Computed values

r2SCAN+rVV10 predicts that K2La2PaSe6 (space group C2/m) has a cell volume per atom of 33.8 Å3/atom. r²SCAN gives TiRhPtGa (space group I-4m2) a cell volume per atom of 14.5 Å3/atom. r2SCAN+rVV10 predicts that Rb2KAs2 (space group C2/c) has a cell volume per atom of 36.3 Å3/atom. In the lab, NbO5P (P4/n) shows a volume of 11.97 Å³/atom (298 K, diffraction). r²SCAN gives NbO5P (space group Cc) a cell volume per atom of 12.9 Å3/atom. r²SCAN predicts that As2BiS3Sc6 (space group C2/m) has a cell volume per atom of 20.1 Å3/atom. r²SCAN predicts that AlCa2Rh3 (space group R-3m) has a cell volume per atom of 17.7 Å3/atom. r2SCAN+rVV10 predicts that Rb3Te6TlU2 (space group C2/m) has a cell volume per atom of 39.3 Å3/atom. r²SCAN gives BiP6Y5 (space group C2/m) a cell volume per atom of 23.4 Å3/atom. r²SCAN gives FeSc2Sn2 (space group C2/m) a cell volume per atom of 21.3 Å3/atom. r2SCAN+rVV10 predicts that Cs3NdSe6Tm2 (space group C2/m) has a cell volume per atom of 32.0 Å3/atom. r²SCAN predicts that ScCr6P4 (space group P-6m2) has a cell volume per atom of 13.8 Å3/atom. r²SCAN gives Dy2Li3Se6Tm (space group C2/m) a cell volume per atom of 22.9 Å3/atom. r2SCAN+rVV10 predicts that Sc3Te6Y (space group P2_1/m) has a cell volume per atom of 29.0 Å3/atom. r2SCAN+rVV10 gives Rb3Ce3PuS8 (space group R-3m) a cell volume per atom of 30.7 Å3/atom. In experiments on C2H7MnO8P (P21/c), the volume is 8.90 Å³/atom (130 K, diffraction). r2SCAN+U+rVV10 gives C2H7MnO8P (space group P2_1/c) a cell volume per atom of 8.7 Å3/atom. r²SCAN predicts that Ag4LaZn2 (space group I4/mmm) has a cell volume per atom of 19.1 Å3/atom.